DFT results

formula & symmetry & theory & bulk modulus B [GPa] & experimental value \\
\hline
Pr$_{6}$K$_{8}$Se$_{3}$S$_{12}$ & P2 & r2SCAN+rVV10 & 39 & - \\
Rh$_{2}$CuAgO$_{4}$ & P-6m2 & r2SCAN+U & 171 & - \\
Ga26O3N21 & Pm & r2SCAN meta-GGA & 168 & - \\
RbSrBiO3 & P213 & r2SCAN meta-GGA & 30 & - \\
W$_{2}$VCsS$_{6}$ & P-62m & r2SCAN+rVV10 & 49 & - \\
Al2C2Dy & P-3m1, no. 164 & r2SCAN meta-GGA & 162 & - \\
GaBO$_{3}$ & P2$_{1}$ & r2SCAN meta-GGA & 89 & - \\
AlGaSe$_{3}$ & Pnma & r2SCAN+rVV10 & 40 & - \\
MgSc3S4 & Pm-3m & r2SCAN meta-GGA & 98 & - \\
IrYH$_{6}$ & R-3m & r2SCAN meta-GGA & 83 & - \\
tetradymite-type Bi2Te2Se & R-3m & r2SCAN+rVV10 & 30 & Bi2Te2Se (alloy, R-3m): bulk modulus = 38.3 GPa (synchrotron powder diffraction) \\
K$_{2}$GeH$_{2}$ & P-1 & r2SCAN meta-GGA & 7 & - \\
Bi$_{2}$SnNa$_{3}$ & P4/mmm & r2SCAN+rVV10 & 34 & - \\
AlBO3 & C2/c & r2SCAN meta-GGA & 233 & AlBO3 (R-3c): bulk modulus = 207.2 GPa (synchrotron powder XRD in a diamond anvil cell at room temperature) \\
Hf$_{3}$SrC$_{2}$N$_{2}$ & R-3m & r2SCAN meta-GGA & 202 & - \\
KBO$_{2}$ & R-3c & r2SCAN meta-GGA & 38 & - \\
KNaAl2Sb8 & Pmn21 & r2SCAN+rVV10 & 26 & - \\
NiMn5N5 & P4/mmm & DFT (PBEsol) & 222 & - \\
Zn$_{2}$OSe & I-42d & r2SCAN meta-GGA & 98 & - \\
Ti$_{2}$BiAgO$_{6}$ & R3 & r2SCAN meta-GGA & 127 & - \\
Pb$_{2}$PoTe & P4/mmm & r2SCAN+rVV10 & 43 & - \\
ZnAu$_{3}$Ba$_{2}$ & Fmmm & r2SCAN meta-GGA & 47 & - \\
Os$_{4}$MgSc$_{5}$ & P4/m & DFT (PBEsol) & 139 & - \\
AlGaRu & P4/nmm & r2SCAN meta-GGA & 183 & - \\
SnLa$_{2}$O & P4/nmm & r2SCAN+rVV10 & 71 & - \\
FeMn$_{5}$As$_{2}$Se$_{2}$ & P4mm & r2SCAN meta-GGA & 27 & - \\
PdSiSe & Pca2$_{1}$ & r2SCAN meta-GGA & 115 & - \\
zircon-type YAsO$_{4}$ & - & r2SCAN meta-GGA & 140 & bulk modulus = 142 GPa (zircon, powder, 300 K, high-pressure XRD) \\
In$_{2}$CaO$_{4}$ & Fd-3m & r2SCAN meta-GGA & 137 & - \\
Ni$_{9}$O$_{14}$ & P-1 & r2SCAN+U & 135 & - \\
Cr4AlB4 & Immm & r2SCAN meta-GGA & 244 & - \\
IrTa$_{2}$C & R-3m & r2SCAN meta-GGA & 292 & - \\